orthorhombic LaCo₂SbAs (Fmm2) | DFT-LDA (remark: doubtful: it includes the strain energy of another functional's geometry) | mixing energy relative to LaCo₂As₂ and LaCo₂Sb₂ in the I4/mmm structure: 6.080 meV atom⁻¹
β-tellurium trioxide | r2SCAN+rVV10 | V/N: 11.3 Å^3/atom; vs experiment: volume 11.35 Å³/atom (diffraction)
orthorhombic Y₂InGaN₄ (Amm2) | DFT (PBEsol) (remark: without LO-TO splitting) | maximum zone-center phonon frequency (no LO-TO splitting): 589 cm-1
tetragonal Ti₂PtNiCu₂Al₂ (P4̄m2) | DFT (PBEsol) | isotropic shear modulus μ (Hill approximation): 54.63 GPa | Young's modulus (Voigt–Reuss–Hill average): 148.2 GPa | c11: 276.7 GPa | c12: 74.46 GPa | c13: 161.8 GPa | c33: 199.4 GPa
trigonal selenium, at a pressure of 6 GPa | HSE06+D3(BJ) | computed VBM–CBM gap: 0.79 eV; vs experiment: Se (hexagonal selenium, P3121) at ambient pressure: band gap 1.8 eV (quoted experimental value)
monoclinic lithium metagermanate (Cc) | rigid-ion Morse (force field) (remark: without LO-TO splitting) | maximum zone-center phonon frequency (no LO-TO splitting): 897 cm-1
tetragonal Y₂NiPtC (P4/mmm) | MACE-MPA-0 (machine-learned potential) (remark: without LO-TO splitting) | maximum zone-center phonon frequency (no LO-TO splitting): 831 cm-1
trigonal CaSr₂As₂ (P3̄m1) | WC (remark: doubtful) | average electron effective mass: 0.43 m_0
rhombohedral Mg₂Pb₃S₅ (R3̄m), uniaxially strained by -2% along [11̄00] | DFT (r2SCAN) (remark: without LO-TO splitting) | maximum zone-center phonon frequency (no LO-TO splitting): 329 cm-1
tetragonal CdPt₅As (P4/mmm) | DFT (r2SCAN) | ΔE_f: -0.30 eV per atom
monoclinic Cd₃ZnSe₃Te (Cm), at a pressure of 1.5 GPa | DFT (r2SCAN) | V/N: 27.9 Å^3/atom
monoclinic NbCdI₄ (C2/m), with the lattice vectors of VCdI₄ | vdW-DF2 | density of electronic states g(E) within roughly 0.2 eV on either side of the Fermi level: 1.285 states/eV per atom
Fr2Ga2P2O (C2/m) | hybrid DFT (HSE06) | V/N: 26.2 Å^3/atom
hexagonal zinc diphosphide (P6₃/mmc) | hybrid DFT (HSE06) | softest optical mode frequency at q = 0 (negative if unstable): 53.59 cm-1
TiTaWMo (Cmm2) | PET-OMat-S (machine-learned potential) (remark: without LO-TO splitting) | maximum zone-center phonon frequency (no LO-TO splitting): 219 cm-1
AgNi2VS4 (P-42m) | MACE-MPA-0 (machine-learned potential) | c44: 6.33 GPa | Poisson's ratio (Voigt–Reuss–Hill average): 0.318 | longitudinal wave speed c_L in a polycrystal: 3.320 km/s | polycrystalline transverse sound velocity: 1.714 km/s | Debye temperature (elastic): 207.1 K
InCdVBr6 (P312) | hybrid DFT (HSE06) | magnetic moment per atom: 0.23 μB/atom
tetragonal CrRh₂Sn (I4/mmm) | optB86b-vdW | density of electronic states g(E) within roughly 0.4 eV on either side of the Fermi level: 0.582 states/eV per atom | largest on-site spin moment: 2.755 Bohr magnetons
tetragonal Al₅N₄P (I4̄m2) | SCAN | V/N: 11.9 Å^3/atom
orthorhombic V₂B₃ (Cmcm), uniaxially strained by +1% along [100] | DFT-LDA | computed VBM–CBM gap: 0.00 eV
trigonal VPtTe₄ (P3̄m1) | rVV10 | V/N: 27.1 Å^3/atom
CGe8Si3 (P3m1) | DFT-LDA | V/N: 19.7 Å^3/atom
rhombohedral ZnBi₂TiO₆ (R3) | TM | computed lowest direct bandgap: 2.728 eV
Cu2CoI4 (I-42m) | HISS | harmonic mean of the directional hole effective masses: 0.801 m_0 | largest on-site spin moment: 2.691 Bohr magnetons
tetragonal AgInGeS₄ (I4̄) | RPA@r2SCAN (remark: doubtful: it includes the strain energy of another functional's geometry) | ΔE_f: -0.57 eV per atom
monoclinic SrCa₃Ge₄ (Cm), uniaxially strained by +1% along [100] | DFT (r2SCAN) | density of electronic states g(E) within roughly 0.2 eV on either side of the Fermi level: 0.350 states/eV per atom | E(ε) − E(0): 0.751 meV atom⁻¹ | uniaxial stress (tension positive): 0.868 GPa
Ti6Al2InN3 (C2/m) | DFT (r2SCAN) | average nearest-neighbor distance around In (CN = 12): 2.953 Å | average nearest-neighbor distance around Al (CN = 12): 2.947 Å
B5Bi2As2Sb (R3m) | DFT (PBEsol) | Debye temperature (elastic): 434.6 K
Hf2Pt2Se7Te (Pm) | SG4 | density of electronic states g(E) within roughly 0.4 eV on either side of the Fermi level: 0.214 states/eV per atom
rhombohedral TaW₂N₃ (R32) | DFT (PBEsol) | V/N: 10.2 Å^3/atom
tetragonal Ta₂W₂Ti (I4mm) | MACE-MPA-0 (machine-learned potential) | B_0: 196 GPa
rhombohedral NaLaBi₂O₆ (R3) | hybrid DFT (HSE06) | V/N: 15.4 Å^3/atom